DFT results

monoclinic AgTiWO₆ in C2/c, no. 15
functional: r2SCAN shifted to the HSE06 gap
refractive index in the long-wavelength limit: 2.75
ε∞: 7.57
refractive index at 589 nm: 4.00
double refraction at long wavelengths: 0.440
birefringence at a wavelength of 589 nm: 2.703
direct absorption onset at α = 1 μm⁻¹: 1.82 eV

ZnAlVO4 in Imma
functional: r2SCAN+U shifted to the HSE06 gap
na(589 nm): 1.95
refractive index at 589 nm for light polarized along b: 2.13
refractive index at 589 nm for light polarized along c: 1.90

orthorhombic RhPd₄Ag in Fddd, no. 70
functional: r2SCAN meta-GGA
net spin moment: 0.4 μ_B/atom

monoclinic Ba₃InGa₃ in C2/m, no. 12
functional: r2SCAN meta-GGA
number of 5p electrons per barium atom in filled states: 5.9
DOS-weighted average of E − EF over occupied Ba 5p states: -14.06 eV
number of 5s electrons per indium atom in filled states: 1.3
DOS-weighted average of E − EF over occupied In 5s states: -5.39 eV
number of 5p electrons per indium atom in filled states: 2.4
DOS-weighted average of E − EF over occupied In 5p states: -2.28 eV

LiGeSbO5 in C2/c
functional: r2SCAN meta-GGA
number of 4s electrons per germanium atom in filled states: 0.5
mean energy of the filled germanium 4s states measured from the valence band edge: -7.20 eV
number of 4p electrons per germanium atom in filled states: 1.0
mean energy of the filled germanium 4p states measured from the valence band edge: -4.03 eV
number of 5s electrons per antimony atom in filled states: 0.7
mean energy of the filled antimony 5s states measured from the valence band edge: -8.17 eV

orthorhombic Nb₂PSe₁₀ in P2₁2₁2, no. 18
functional: r2SCAN+rVV10
number of 4d electrons per niobium atom in filled states: 4.1
mean energy of the filled niobium 4d states measured from the valence band edge: -2.76 eV
number of 3p electrons per phosphorus atom in filled states: 3.0
number of 4p electrons per selenium atom in filled states: 4.2
mean energy of the filled selenium 4p states measured from the valence band edge: -3.45 eV

monoclinic Li₄ZnNpO₆ in C2, no. 5
functional: r2SCAN shifted to the HSE06 gap
n (λ = 589 nm, E nearly ⊥ ab): 1.99
refractive index at 589 nm for light polarized along b: 2.05
principal refractive index at 589 nm (8° from a): 2.07

monoclinic C₂H₅O₆P in P2₁/c, no. 14
functional: r2SCAN+rVV10
cell volume per atom: 9 Å^3/atom
experiment: volume = 10.19 Å³/atom (diffraction)

SrSc2O4 in Pnma
functional: GW (G0W0@r2SCAN)
theoretical electronic band gap: 5.9 eV

tetragonal K₂CaNb₂O₇ in I4/mmm, no. 139
functional: r2SCAN meta-GGA
VB1–VB2 splitting: 0.00 eV

GaS in C2/m
functional: r2SCAN+rVV10
average Bader volume per Ga atom: 15.1 Å³
average Bader volume per S atom: 28.4 Å³

tetragonal Eu₂Pt₃CuSi₄ in P-4m2, no. 115
functional: r2SCAN meta-GGA
average Bader volume per Eu atom: 17.7 Å³
average Bader volume per Pt atom: 24.3 Å³
average Bader volume per Cu atom: 14.3 Å³
average Bader volume per Si atom: 13.2 Å³